First-principles data

Crystal & Symmetry & System & Functional & Remark & Result & measured \\
\hline
barium manganese niobium oxide Ba2MnNbO6 & I4/mmm, No. 139 & - & r²SCAN+U & - & magnetic moment 0.00 μ_B/atom & - \\
Mn5NiGa3 intermetallic & C2/m, No. 12 & - & r2SCAN meta-GGA & - & volumetric mass density 7.22 g/cm^3; ΔE vs. competing phases 35 meV atom⁻¹; energy of cohesion 3.47 eV/atom; electronic density of states at the Fermi level N(E_F) 0.53 per eV per atom & - \\
CsK3F4 & I4132 & - & HSE06 hybrid DFT & - & magnetic moment 0.00 μ_B/atom & - \\
NiF2 & P-31m & - & r²SCAN+rVV10 & - & computed minimum direct energy gap 3.18 eV & NiF2 (P42/mnm): band gap 9.0 eV \\
AuGa2O4H & R-3m & - & r2SCAN meta-GGA & - & volumetric mass density 8.13 g/cm^3; ΔE vs. competing phases 21 meV atom⁻¹; energy of cohesion 4.36 eV/atom & - \\
VN2H2 & P-3m1, No. 164 & double counting: fixed, kelvin: 600 & PBEsol+DMFT at 600 K with a fixed double counting, paramagnetic & - & paramagnetic DMFT band gap 0.0 eV; DMFT mass renormalization 2.1; DMFT Sommerfeld coefficient C_el/T per formula unit 16.9 mJ/(mol K²); maximum persistent local magnetic moment along one axis in the paramagnetic state (DMFT) 0.6 μ_B; maximum instantaneous local moment along a single axis (DMFT) 1.70 μ_B & - \\
rubidium gadolinium chloride RbGd2Cl7 & Cmmm, No. 65 & - & r2SCAN meta-GGA & - & computed minimum direct energy gap 3.53 eV & - \\
thallium cadmium tin selenide Tl2CdSnSe4 & I-42m, No. 121 & - & r²SCAN+rVV10 & - & computed bandgap energy 0.92 eV & band gap 1.39 eV (optical) \\
cobalt tin oxide CoSnO3 & R-3, No. 148 & compare: mixture & RPBE & - & V_0 (RPBE) 12.09 Å^3/atom; ΔE_f (RPBE) -1.023 eV/atom; maximum local magnetic moment (RPBE) 2.49 μ_B & - \\
rubidium manganese nitride RbMnN & P4/nmm, No. 129 & - & r²SCAN+rVV10 & - & E_f -0.35 eV/atom & - \\
VBr2 & Pnnm & - & r²SCAN+U & - & cell volume per atom 25.6 Å^3/atom & - \\
lithium zirconium titanium oxide Li4ZrTiO6 & C2, No. 5 & gap: G0W0, wavelength: 589, thickness: 500 & r²SCAN with independent particles and G0W0's gap, where absorption reaches 1 per μm & 0.39 eV above the gap & threshold energy hν for an absorption coefficient of 1 per micron 5.62 eV & - \\
Li2FeCl4 & Cmmm & - & r2SCAN meta-GGA & - & largest site-resolved magnetic moment 3.53 μ_B; net magnetization 0.00 T; energy of the lowest non-ferromagnetic order relative to the ferromagnetic state -78 meV per magnetic atom & - \\
Fe3GeO6 & P1, No. 1 & - & r²SCAN+U & - & volumetric mass density 5.52 g/cm^3; ΔE vs. competing phases 27 meV atom⁻¹ & - \\
K3AgAu2Bi2 intermetallic & C2/m, No. 12 & - & Slack's formula on r²SCAN+rVV10's elastic constants & - & phonon thermal conductivity at T = 300 K (Slack model) 1.0 W/m·K & - \\
lanthanum yttrium nitride LaY4N5 & R-3m, No. 166 & - & r2SCAN meta-GGA & - & cell volume per atom 15.4 Å^3/atom & - \\
YNaSiSe4 & P2_1, No. 4 & - & r²SCAN+rVV10 & - & cell volume per atom 25.2 Å^3/atom & - \\
SrNi4Sn2 intermetallic & I4/mcm, No. 140 & - & r2SCAN meta-GGA & - & E_f -0.29 eV/atom & - \\
cesium vanadium arsenide Cs2VAs2 & Ibam, No. 72 & - & r²SCAN+rVV10 & - & E_f -0.67 eV/atom & - \\
tetragonal ZrO2 & - & - & r²SCANh & - & cell volume per atom 11.2 Å^3/atom & volume 11.13 Å³/atom (diffraction) \\
rhodium beryllium arsenide Rh6BeAs4 & P-6m2, No. 187 & - & r2SCAN meta-GGA & - & E_f -0.47 eV/atom & - \\
TaW4Sb4 & I4/m & - & r2SCAN meta-GGA & - & cell volume per atom 20.0 Å^3/atom & - \\
RbGeBr3 & R3m, No. 160 & - & HSE06 hybrid DFT & - & computed minimum direct energy gap 1.26 eV & - \\
Li4HgO3 & P-1 & - & r2SCAN meta-GGA & - & computed minimum direct energy gap 3.11 eV & - \\
silver gold chloride AgAuCl4 & P2_1/c, No. 14 & - & HSE06 hybrid DFT & - & computed bandgap energy 1.52 eV & - \\
manganese tin bromide Mn2SnBr6 & Pnnm, No. 58 & - & r²SCAN+U+rVV10 & - & cell volume per atom 28.9 Å^3/atom & - \\
Cs4AgCl5 & Amm2 & - & r²SCAN+rVV10 & - & cell volume per atom 32.0 Å^3/atom & - \\
MnO3Cl & Cmc2_1, No. 36 & - & DFT (PBE) & - & cell volume per atom 23.7 Å^3/atom & - \\
NiAs-type NiTe & P6_3/mmc, No. 194 & double counting: fixed, kelvin: 600 & PBEsol+DMFT at 600 K with a fixed double counting & - & percentage of magnetic-ion-derived states at the poorer edge of the DMFT gap E_g, reported as 0 if E_g is zero or set by a wide band 0.0 % & - \\
sodium lithium sulfide NaLiS & P-43m, No. 215 & - & r²SCAN+rVV10 & - & volumetric mass density 1.81 g/cm^3; ΔE vs. competing phases 60 meV atom⁻¹; energy of cohesion 3.29 eV/atom & - \\
potassium aluminum niobium oxide K2AlNbO5 & P-6m2, No. 187 & - & r2SCAN meta-GGA & - & computed bandgap energy 3.20 eV & - \\
TlBC4N4 & I4_1/a, No. 88 & - & r²SCAN+rVV10 & - & cell volume per atom 16.9 Å^3/atom & - \\